DFT results

AgCsTe [P63/mmc, #194]
functional: DD-RSH-CAM with spin-orbit coupling
computed band gap: 1.71 eV

CuScS2 [Pnma]
functional: DD-r²SCANH with spin-orbit coupling
computed band gap: 2.11 eV
lab value: CuScS2 (P3m1): band gap 1.8 eV (optical absorption)

Cd3La2O12Sn3 [P-1, #2], start: r²SCAN
functional: GW (G0W0 from r²SCAN)
computed band gap: 3.01 eV

GaInO6Te [P312, #149]
functional: DFT-HSE06
computed band gap: 3.45 eV

GaSiSe [R-3m]
functional: HSE06+D3
computed band gap: 1.54 eV

KRhTe2 [R-3m, #166]
functional: DFT-HSE06
computed band gap: 1.02 eV

Cs2F6NaTl [R-3m, #166]
functional: DFT-r2SCAN
computed band gap: 4.50 eV

C2K2O5 [Amm2, #38]
functional: DFT-HSE06
computed band gap: 4.19 eV

AgP4Tc [C2/m, #12]
functional: DFT-HSE06
computed band gap: 0.45 eV

4H-I2Pb
functional: DD-RSH-CAM with spin-orbit coupling
computed band gap: 2.59 eV
lab value: I2Pb (P63mc): optical gap 2.55 eV (nanostructure, 4 nm, 4 K, exciton photoluminescence peak wavelength)

NiSi3W2Zr3 [Amm2, #38]
functional: DFT-r2SCAN
computed band gap: 0.00 eV

AsNaS2 [C2/c, #15]
functional: DFT-HSE06
computed band gap: 1.94 eV
lab value: AsNaS2 (P21/c): band gap 2.23 eV

Ba2AuPF2 [P63/mmc]
functional: DFT-r2SCAN
computed band gap: 0.00 eV

NbS2Sb [P63/mmc, #194]
functional: vdW-DF-cx
computed band gap: 0.00 eV

PbBi6O4(PO4)4 [P-1]
functional: r²SCAN+rVV10
computed band gap: 3.91 eV

Cu2HfS4Tl2 [C2/m, #12]
functional: DFT-HSE06
computed band gap: 1.19 eV

Li3YBr6 [C2/m]
functional: DFT-HSE06
computed band gap: 5.28 eV

Rb2Se4Te [C2/m, #12]
functional: DFT-HSE06
computed band gap: 1.67 eV

LiN4PSiZn [I-4, #82]
functional: DFT-HSE06
computed band gap: 4.78 eV

MoO4Tl2 [C2, #5]
functional: DD-r²SCANH with spin-orbit coupling
computed band gap: 4.78 eV

Ag2F12GaSc [P-1, #2]
functional: DFT-HSE06
computed band gap: 2.49 eV

rhombohedral Br3CsGe [R3m, #160]
functional: GW (G0W0 from r²SCAN)
computed band gap: 2.20 eV

Br2CY2 [P-3m1, #164]
functional: G0W0 with spin-orbit coupling
computed band gap: 1.74 eV

Bi3CaLa2 [Immm, #71]
functional: r²SCAN+rVV10
computed band gap: 0.00 eV

CuNaS3Ti [Pnma, #62]
functional: DD-r²SCANH with spin-orbit coupling
computed band gap: 0.89 eV

Rb2BaSnF6 [R3]
functional: TASK
computed band gap: 6.48 eV

Li(H2S)(SH) [C2/m]
functional: DFT-HSE06
computed band gap: 5.05 eV

Ba8S16SiTi3 [Cm, #8]
functional: DFT-HSE06
computed band gap: 3.48 eV

BSc3Sn [Pm-3m, #221]
functional: DFT-PBEsol
computed band gap: 0.00 eV

As4H6NbO18Ta [P1, #1]
functional: DFT-r2SCAN
computed band gap: 4.08 eV

Bi2Cu3K3 [R-3m, #166]
functional: DFT-HSE06
computed band gap: 1.68 eV

RbTe3Tl4 [P4/mmm, #123]
functional: r²SCAN+rVV10
computed band gap: 0.00 eV